Calculated properties

Tersoff (force field) gives Ge7 Si3 (I-4m2, no. 119) (uniaxial strain ε = +1.6% along [100]) a total energy per atom referenced to zero strain of 2.480 meV/atom and an applied uniaxial stress (σ > 0 for tension) of 2.283 GPa.
DFT-LDA predicts that rutile WO2 has an elastic stiffness coefficient c33 of 568.8 GPa, an elastic stiffness coefficient c44 of 159.4 GPa and a Hill-averaged Poisson ratio of 0.296.
AM05 predicts that Mo1 Nb1 (R-3m, no. 166) has a DOS within ~0.2 eV of E_F of 0.893 states/eV per atom and an average Fermi velocity of 5.829 10⁵ m/s.
GGA-PBEsol gives Co1 Fe5 Ni2 Pd2 (P4/mmm, no. 123) a magnetization M of 1.71 Bohr magnetons per atom.
GGA-PBEsol gives GaBiS4 (Cmmm) a V/N of 22.7 A^3/atom.
GGA-PBEsol predicts that LaIr2Ga2 (I4/mmm) has an incompressibility of 135 GPa.
GGA-PBEsol gives cubic perovskite CaNbO3 (remark: without LO-TO splitting) a highest Γ-point phonon frequency of 659 cm⁻¹.
GW (G0W0 from r²SCAN) predicts that KBaP (F-43m) (+2.4% biaxial strain in the (110) plane, other dimensions held) has a calculated E_gap of 1.88 eV.
r²SCAN predicts that B2 In1 (P6/mmm, no. 191) has a DOS within ~0.2 eV of E_F of 0.271 states/eV per atom and an average Fermi velocity of 13.20 10⁵ m/s.
vdW-DF3-opt2 predicts that K7CuO4 (Imm2) (on the lattice of K7NaO4) has a DOS within ~0.4 eV of E_F of 0.409 states/eV per atom.
GGA-PBEsol gives Co4 Fe3 (R3, no. 146) a spin polarisation in the vicinity of the Fermi level of -34.40 % and a maximum spin magnetic moment on a single atom of 2.490 μB.
GGA-PBEsol gives Hg1 Mg1 Se1 Te1 (P-4m2, no. 115) an average electron effective mass of 0.06 m_e.
rev-vdW-DF2 gives S1 Se3 Sn3 Te2 (P3m1, no. 156) a DOS within ~0.2 eV of E_F of 0.327 states/eV per atom.
DFT-LDA predicts that Ag1 O2 Tl1 (R-3m, no. 166) has a DOS within ~0.2 eV of E_F of 0.248 states/eV per atom and an average Fermi velocity of 2.308 10⁵ m/s.
GGA-PBEsol gives As3 Ga1 In4 P2 (Cm, no. 8) a formation enthalpy of -0.21 eV per atom.
GGA-PBEsol predicts that Sr4Al5La (P4/mmm) has an elastic stiffness coefficient c33 of 48.63 GPa, an elastic stiffness coefficient c44 of 40.30 GPa, a Hill-averaged Poisson ratio of 0.235, an aggregate compressional wave velocity V_P of 4.301 km/s, a v_t (polycrystal) of 2.530 km/s and a Debye characteristic temperature from elastic data of 272.4 K.
PBEsol+DMFT gives LaScRh2Te2 (P-4m2) a largest screened d-shell local moment in the paramagnetic phase of 0.017 μB and a largest instantaneous d-electron local moment of 1.107 μB.
In the lab, C6H8N8O8 (C2/m) shows a = 12.194, b = 9.883, c = 5.213 Å (294 K, X-ray diffraction, on the paper's own axes). HSE06+D3 predicts that C6H8N8O8 (C2/m, no. 12) (at 3 GPa) has a cell length a of 12.03 Å, a unit cell dimension b of 9.628 Å, a lattice constant c of 4.955 Å, a mass density of 2.061 g/cc, an average nearest-neighbor distance of 1.194 Å and a shortest center-to-vertex distance in the N coordination polyhedron of 1.013 Å.
DD-PBE0 gives Br1 Cl1 I1 Lu1 (P-1, no. 2) (at the lattice parameters of LaBrClI) a calculated E_gap of 4.22 eV.
GGA-PBEsol gives As1 C1 Hf2 (P63/mmc, no. 194) (at the lattice parameters of Hf2CSb) an incompressibility of 107 GPa.
BEEF-vdW predicts that Cu1 Ge2 Rb1 (P42/mmc, no. 131) has a lowest Γ-point phonon frequency excluding acoustic modes (imaginary reported as negative) of -73.02 cm⁻¹.
PET-OMat-S (machine-learned potential) predicts that Ca1 Ga1 Sn4 (Immm, no. 71) has a polycrystalline shear modulus in the Voigt-Reuss-Hill approximation of 15.02 GPa, a Young's modulus E in the Hill approximation of 40.07 GPa, a Hill-averaged Poisson ratio of 0.334, an aggregate compressional wave velocity V_P of 3.185 km/s, a v_t (polycrystal) of 1.589 km/s and a Debye characteristic temperature from elastic data of 176.5 K.
r²SCAN predicts that Au5 Cu5 Sn2 (P2, no. 3) (at 5 GPa) has a largest Sn–ligand distance in the first coordination shell of 2.932 Å and a relative volume variation of -3.412 %.
rev-vdW-DF2 predicts that TiMoReTe6 (Cm) has a V/N of 25.8 A^3/atom.